Calculated properties

SrCa2LaNi (P4/mmm) | AM05 | mean density of states in a window of roughly ±0.4 eV centred on E_F 0.852 states/eV per atom
Na2PdS2 (Cmc21) | HSEsol | volume per atom 20 Å³ per atom
orthorhombic SiS2, uniaxial [100] strain of -1.5% | r2SCAN+D3(BJ) | volume per atom 24 Å³ per atom; vs experiment: unstrained SiS2 (Ibam): volume 24.96 Å³/atom (diffraction)
ordered In0.25Al0.75Sb (P3m1) | PBE0 | calculated band gap E_g 1.9 eV
ordered MgHf0.5Zr0.5N2 (P2/m) | DFT-PBEsol | lowest zone-center optical phonon frequency (negative if imaginary) 110.9 cm-1
IrSF (P3m1), 6 GPa | optPBE-vdW | lowest zone-center optical phonon frequency (negative if imaginary) 244.0 cm-1
Cs2TeO4 (I4/mmm) | r2SCAN0 | calculated band gap E_g 3.7 eV
Ag2Ru5 (I4/mmm) | DFT-PBEsol | lowest zone-center optical phonon frequency (negative if imaginary) 74.22 cm-1
Ti3Co (Immm) | DFT-r2SCAN | mean density of states in a window of roughly ±0.2 eV centred on E_F 1.086 states/eV per atom | average Fermi velocity 2.547 10⁵ m/s
Au2Ag3 (Immm) | DFT-PBEsol | bulk elastic modulus 141 GPa
Ca2Mg2AsS2Cl (Imm2), same cell size and shape as Ca2Mg2AsSe2Cl | DFT-HSE06 | calculated direct band gap 2.559 eV
ordered VGe0.5Sn0.5 (Pmm2) | rev-vdW-DF2 | mean density of states in a window of roughly ±0.2 eV centred on E_F 0.765 states/eV per atom
MgHf3ZrZn (I4/mmm) | DFT-r2SCAN | bulk elastic modulus 89 GPa
ordered Ag5Si0.5Ge0.5 (Imm2) | DFT-HSE06 | volume per atom 17 Å³ per atom
PbCd2STe2 (P3m1) | PBEsol+SOC | volume per atom 33 Å³ per atom
Cd5SnS5Te (P3m1) | MACE-MPA-0 (machine-learned potential) | bulk elastic modulus 64 GPa
MgCu2SiS2Se2 (Fmm2) | DFT (LDA) | effective mass of electrons 0.19 m₀
LiSrCuCl6 (P312) | DFT-r2SCAN | ω_max(Γ) of the simulation cell 278.1 cm-1 | max. atomic spin moment m_s 0.820 μB
CaZn2Si (R-3m) | DFT-PBEsol | volume per atom 19 Å³ per atom
CdZn2S3 (Cc) | HSE12 | volume per atom 22 Å³ per atom
1T-VTe2 (P-3m1), applied [1-100]–[11-20] shear of +6.75% | r2SCAN+D3(BJ) (remark: doubtful) | lowest zone-center optical phonon frequency (negative if imaginary) 101.5 cm-1
Au2AgAl (P4/mmm) | optB88-vdW (remark: doubtful: it includes the strain energy of another functional's geometry) | E_form -0.2 eV per atom
MoCo5 (Cmmm) | PBEsol+SOC | mean density of states in a window of roughly ±0.2 eV centred on E_F 1.316 states/eV per atom | max. atomic spin moment m_s 1.093 μB | largest orbital moment magnitude on any atom 0.045 μB
MnRh2Ga (Fm-3m), +0.75% uniaxial strain along [001] | DFT-PBEsol | calculated band gap E_g 0.0 eV
Nb8AsP7 (Cmm2) | MS0 | volume per atom 16 Å³ per atom
BaAuSn (P63/mmc), +0.75% biaxial strain in the (11-20) plane | PET-MAD-S 1.6 (machine-learned potential) | elastic strain energy 0.833 meV/atom | direction-averaged in-plane stress σ_ip (positive for tension) 0.522 GPa
LiH4WNS4 (I-4) | rev-vdW-DF2 (remark: without LO-TO splitting) | ω_max(Γ) 3246 cm-1
LiCNS (R3m) | DFT (LDA) | directionally averaged hole effective mass (harmonic mean) 1.199 m₀
WMo2 (P-1) | DFT-PBEsol | volume per atom 15 Å³ per atom
ZrSiC2 (P3m1) | TASK | calculated direct band gap 1.380 eV
Mg2TiGeO6 (C2/m) | WC | volume per atom 10 Å³ per atom
ordered Cs0.5Rb0.5SrAs (P4mm) | DFT-PBEsol | effective mass of electrons 0.22 m₀